formula, symmetry, case, theory, atomic volume [Å3/atom], lab value
trigonal Nb2C, P-3m1, +1.6% biaxial strain in the (10-10) plane, SevenNet-0 (machine-learned potential), 15, -
orthorhombic In2Ga2As3Sb, Amm2, -, r²SCAN+SOC, 27, -
Ba2Ga3Si, P6/mmm, -, HSE06, 28, -
A15 Cr3Si, -, -1.2% biaxial strain in the (110) plane, PET-OMat-S (machine-learned potential), 11, unstrained Cr3Si (Pm-3n): volume = 11.81 Å³/atom (diffraction)